Formula & Functional & Atomic volume [A^3/atom] & lab value \\
\hline
B1 gallium monophosphide & GFN1-xTB (tight binding) & 18.6 & GaP (F-43m): volume 20.24 Å³/atom (diffraction) \\